{"formula": "B2NP", "sg": "Cm", "xc": "r²SCAN", "cell volume per atom [Å3/atom]": 9.7}
{"formula": "ordered Ga0.5Al0.5P", "sg": "P-4m2", "xc": "LDA", "cell volume per atom [Å3/atom]": 20.1}
{"formula": "TiHfSi", "sg": "P63/mmc", "xc": "PBEsol", "cell volume per atom [Å3/atom]": 16.2}
{"formula": "HfPtSi2", "sg": "Pmma", "xc": "PBE", "cell volume per atom [Å3/atom]": 16.5}
{"formula": "V2W2SSe7", "sg": "P3m1", "xc": "PBE+D3(BJ)", "cell volume per atom [Å3/atom]": 19.2}
{"formula": "ordered InP0.875As0.125", "sg": "Cm", "case": "biaxially strained by -2% in the (010) plane", "xc": "r²SCAN", "cell volume per atom [Å3/atom]": 25.4}
{"formula": "hcp copper", "sg": "P6_3/mmc", "case": "biaxially strained by +2.4% in the (11-20) plane", "xc": "PBE", "cell volume per atom [Å3/atom]": 12.2, "measured": "unstrained Cu (Fm-3m): volume = 11.81 Å³/atom (diffraction)"}
{"formula": "CaPbZr2O6", "sg": "Pmm2", "xc": "PBE", "cell volume per atom [Å3/atom]": 14.8}
{"formula": "ordered CdSe0.5Te0.5", "sg": "R-3m", "case": "biaxially strained by -1.2% in the (0001) plane", "xc": "PET-MAD-S 1.6 (machine-learned potential)", "cell volume per atom [Å3/atom]": 25.2}
{"formula": "Zn3S2Te", "sg": "P3m1", "xc": "optB88-vdW", "cell volume per atom [Å3/atom]": 22.8}
{"formula": "ordered FeSe0.5Te0.5", "sg": "Pmmn", "case": "-1.6% [001] uniaxial strain", "xc": "SevenNet-0 (machine-learned potential)", "remark": "doubtful: it relaxed to a cell whose proportions differ from the given one's by over 8%", "cell volume per atom [Å3/atom]": 16.7}
{"formula": "PdPtGeSi", "sg": "Pm", "xc": "PET-OMat-S (machine-learned potential)", "cell volume per atom [Å3/atom]": 16.0}